Calculated properties

crystal  symmetry  case  measured  functional  remark  result
La2Ni2GeP  P-6m2  -  -  r²SCAN  -  room-temperature resistivity 49.5 uOhm cm
LaGaSi  C2/m, No. 12  -  -  MACE-MPA-0 (machine-learned potential)  -  heat of formation -0.62 eV/atom
Tl2SiF6  Fm-3m, No. 225  on the lattice of Cs2SiF6  -  DFT-LDA  -  computed smallest direct gap 4.687 eV
Pt5Au  P4/mmm, No. 123  at 10 GPa  -  EAM (force field)  -  lowest ω_opt(Γ) (< 0 if imaginary) 54.37 1/cm
Ag2O3  Fdd2, No. 43  -2% biaxial strain in the (100) plane  -  r²SCAN+rVV10  -  computed bandgap 0.77 eV
Ga3AlN4  P-43m  -0.8% uniaxial strain along [001]  Ga3AlN4 (alloy, P63mc): band gap 3.95 eV (film, 106 nm, 300 K, spectroscopic ellipsometry)  DD-RSH-CAM  -  computed smallest direct gap 4.084 eV
MnP-type PdSi  Pnma, No. 62  -2.4% biaxial strain in the (100) plane  -  PET-OMat-S (machine-learned potential)  without LO-TO splitting  highest Γ-point phonon frequency 377 1/cm
Sn4SSe3  R-3m  -  -  vdW-DF-C09  -  lowest ω_opt(Γ) (< 0 if imaginary) 38.48 1/cm
Y2IrSi  Amm2, No. 38  -  -  r²SCAN  -  cell volume per atom 22.0 Å3/atom
Pb3CdSe4  C2/m, No. 12  -  -  GGA-PBEsol  -  lowest ω_opt(Γ) (< 0 if imaginary) 47.80 1/cm
In3Ga4P6As  R3m, No. 160  +3% biaxial strain in the (0001) plane  -  GGA-PBEsol  -  lowest ω_opt(Γ) (< 0 if imaginary) 34.75 1/cm
ordered In0.5Al0.5Sb  R3m, No. 160  -  -  AM05  -  cell volume per atom 32.0 Å3/atom
CaV2O6  C2/m, No. 12  -1% uniaxial strain along [001]  -  r²SCAN  doubtful: two programs disagree under PBEsol  cell volume per atom 14.1 Å3/atom
ordered Sc0.5Al0.5N  P-4m2, No. 115  -1% biaxial strain in the (001) plane  -  PET-OMat-S+D3(BJ) (machine-learned potential)  -  orientation-averaged phonon thermal conductivity at 300 K 102.1 W/m-K; phonon thermal conductivity κ_ph in the plane normal to c at 300 K 118.2 W/m-K; lattice thermal conductivity κ_L along c at 300 K 69.90 W/m-K; average κ_L at 300 K (isotopically pure) 102.2 W/m-K
W2Ir3Zn  P4/mmm, No. 123  -  -  PET-OMat-S (machine-learned potential)  -  cell volume per atom 14.9 Å3/atom
GaSb  P4_2/mnm, No. 136  -  -  r²SCAN  -  cell volume per atom 30.5 Å3/atom
ScHfRuPt  F-43m, No. 216  -  -  SOGGA  -  heat of formation -0.85 eV/atom
AgPS3  Immm, No. 71  -  AgPS3 (C2/m): volume 21.13 Å³/atom (diffraction)  PET-OMAD-S (machine-learned potential)  -  cell volume per atom 22.8 Å3/atom
Cs2ScInBr6  R-3, No. 148  -  -  GGA-PBEsol  without LO-TO splitting  highest Γ-point phonon frequency 223 1/cm
Sn4AsI2Br3  C2/m  -  -  DFT-LDA  doubtful: it includes the strain energy of another functional's geometry  E_mix (ref. Sn4AsI5 and Sn4AsBr5, both C2/m) -0.357 meV per atom
LuIr  P6_3/mmc, No. 194  +2.4% uniaxial strain along [0001]  unstrained LuIr (Pm-3m): volume 18.50 Å³/atom (diffraction)  N12  -  cell volume per atom 21.3 Å3/atom
ordered Sn0.125Ge0.125Si0.75  Pmm2, No. 25  +1.5% shear strain between [010] and [001]  -  SevenNet-0 (machine-learned potential)  -  elastic strain energy 0.602 meV per atom; shear stress τ 0.581 GPa
GaIn4N5  I4/m  -  -  r²SCAN  -  bulk modulus 192 GPa
Pt4NbV3  I4/mmm, No. 139  -  -  GGA-PBEsol  -  lowest ω_opt(Γ) (< 0 if imaginary) 71.76 1/cm